Calculated properties

At the HSE06 level, RbY2AgS4 (No. 187) (remark: without LO-TO splitting) shows a highest optical phonon frequency at Γ of 321 cm-1.
According to HSE06, Nb2Sn (No. 65) (using the Hf2Sn cell parameters) has an average DOS within approximately ±0.2 eV of the Fermi level of 0.464 states/eV per atom.
At the optPBE-vdW level, AgCu2I4 (No. 111) ((001) biaxial strain, ε_∥ = +2.4%, ε_⊥ = 0) shows a calculated electronic band gap of 0.0 eV.
At the MACE-MPA-0 (machine-learned potential) level, Mg2Sb2O7 (No. 12) shows a bulk modulus K of 84 GPa.
At the HSE06 level, Sc2Hf2O7 (Fd-3m) shows a calculated electronic band gap of 3.7 eV.
At the MACE-MPA-0 (machine-learned potential) level, sodium cadmium phosphate (NaCdPO4) (No. 82) (+3% (100) biaxial strain) shows an E(ε) − E(0) of 6.155 meV/atom and an average in-plane stress (tensile positive) of 2.028 GPa.
According to vdW-DF3-opt2, Sr2SnSi2 (No. 10) has an average DOS within approximately ±0.4 eV of the Fermi level of 0.413 states/eV per atom.
At the WC level, Mo3Co2Ni (No. 187) shows a total magnetic moment per atom of 0.1 μB/atom.
In the lab, unstrained Mg2SiO4 (forsterite) shows a refractive index of 1.65 (approximate mean index). At the HSE06+BSE level, magnesium orthosilicate (Mg2SiO4) (No. 164) (+2% (0001) biaxial strain) shows a lowest direct exciton binding energy of 0.734 eV and a 589 nm refractive index with excitonic contributions included of 1.718.
According to PET-MAD-S 1.6 (machine-learned potential), ordered FrRb1.5K0.5H3 (No. 8) has an isotropic aggregate V_S of 1.613 km s⁻¹ and a Debye temperature from elastic constants of 173.3 K.
At the r2SCAN level, ordered Ga0.25Al0.75Sb0.75As0.25 (No. 25) (+0.75% (100) biaxial strain) shows a wavenumber of the lowest-lying optical phonon at the Brillouin zone centre (negative if imaginary) of 65.45 cm-1.
At the rev-vdW-DF2 level, Sr6SiO8 (No. 225) (remark: doubtful: it includes the strain energy of another functional's geometry) shows a ΔE_f of -2.9 eV atom⁻¹.
At the r²SCAN+rVV10 level, WPd3 (No. 194) shows a calculated electronic band gap of 0.0 eV.
At the r2SCAN level, Pd3In2Ge (P6/mmm) shows a wavenumber of the lowest-lying optical phonon at the Brillouin zone centre (negative if imaginary) of -110.8 cm-1.
At the PET-MAD-S 1.6 (machine-learned potential) level, YAlH6 (R-3m) (remark: without LO-TO splitting) shows a highest optical phonon frequency at Γ of 1752 cm-1.
At the PBEsol level, AlBN2 (No. 160) (uniaxially strained by +0.75% along [0001]) shows an atomic volume of 8 Å³/atom.
In the lab, InMnO3 (hexagonal manganite, P63cm) at ambient pressure shows an ordered moment of 3.25 μB (for Mn, 1.5 K, neutron powder diffraction). At the HSE06 level, InMnO3 (No. 194) (P = 3 GPa) shows a maximum local spin moment of 3.473 μB.
When InSn (phase not stated) is measured, the band gap is 0 eV (a metal, no gap). According to AM05, InSn (No. 70) has a calculated electronic band gap of 0.0 eV.
At the rSCAN level, Hf3Sn (No. 221) (using the Ti3Sn cell parameters) shows an average DOS within approximately ±0.2 eV of the Fermi level of 0.833 states/eV per atom and a mean Fermi velocity ⟨v_F⟩ of 3.947 10⁵ m/s.
At the r²SCAN+D3(BJ) level, ordered TlGaS1.5Te0.5 (No. 156) (P = 0.5 GPa) shows a wavenumber of the lowest-lying optical phonon at the Brillouin zone centre (negative if imaginary) of 18.82 cm-1.
According to PET-OMat-S (machine-learned potential), ScAuAg (No. 107) has a polycrystalline shear modulus in the Voigt-Reuss-Hill approximation of 42.63 GPa, a Hill-averaged Young's modulus of 112.1 GPa, a single-crystal elastic constant C11 of 124.3 GPa, a single-crystal elastic constant C12 of 93.13 GPa, a single-crystal elastic constant C13 of 72.95 GPa and a single-crystal elastic constant C33 of 185.0 GPa.
According to r2SCAN, Pb5C4Ge (I-4m2) (+1% biaxial strain in the (001) plane) has a wavenumber of the lowest-lying optical phonon at the Brillouin zone centre (negative if imaginary) of 31.68 cm-1.
According to r2SCAN, TaTiGe (No. 189) (using the ZrTiGe cell parameters) has a mean nearest-neighbor separation of 2.698 Å and a Ta-site bond length averaged over the 11 nearest neighbours of 3.003 Å.
At the LDA (VWN) level, ordered K0.5Na0.5ZnAs (No. 164) (using the KNaZn2P2 cell parameters) shows a calculated electronic band gap of 0.5 eV.
At the N12 level, Fe5Si (No. 12) shows an average DOS within approximately ±0.4 eV of the Fermi level of 0.915 states/eV per atom, a spin polarization around the Fermi energy of -1.89 % and a maximum local spin moment of 2.278 μB.
According to LDA, palladium monogermanide (PdGe) (No. 198) (P = 15 GPa) has an average DOS within approximately ±0.2 eV of the Fermi level of 0.301 states/eV per atom.
According to vdW-DF-cx, Ta4Nb4MnFe (No. 65) (uniaxially strained by +1.6% along [010]) has an average DOS within approximately ±0.2 eV of the Fermi level of 0.777 states/eV per atom.
At the TASK level, CuSiAsS (No. 160) shows an effective mass of electrons of 0.27 m0.
At the optB88-vdW level, Ti3IrGa5 (No. 189) shows an atomic volume of 16 Å³/atom.
According to rSCAN, ordered CdSn0.5Si0.5Bi2 (No. 82) (remark: doubtful: it includes the strain energy of another functional's geometry) has a ΔE_f of 0.1 eV atom⁻¹.
At the optB88-vdW level, Si5C3Ge2 (No. 44) (remark: doubtful: it includes the strain energy of another functional's geometry) shows a ΔE_f of 0.2 eV atom⁻¹.
At the PET-MAD-S 1.6 (machine-learned potential) level, RbIrS2 (No. 164) shows a polycrystalline shear modulus in the Voigt-Reuss-Hill approximation of 37.06 GPa, a Hill-averaged Young's modulus of 94.55 GPa, a single-crystal elastic constant C11 of 132.5 GPa, a single-crystal elastic constant C12 of 46.60 GPa, a single-crystal elastic constant C13 of 38.62 GPa and a single-crystal elastic constant C33 of 120.5 GPa.